Simulation summary

r²SCAN predicts that tetragonal Rb2CaH4 [I4/mmm] has a volume of 21 Å³ per atom. As measured, it has a volume of 21.57 Å³/atom (diffraction).
r²SCAN+rVV10 gives CuNbTe2 [P63mc] a density of 7.46 g/cm³, an energy above competing phases of 85 meV/atom and a cohesive energy of 4.30 eV/atom.
r²SCAN predicts that RhZn2 [Pnma] has a formation energy of -0.4 eV per atom.
r²SCAN+rVV10 predicts that cubic ThRu (100) [Pm-3m] has a surface energy of 1.3 J/m².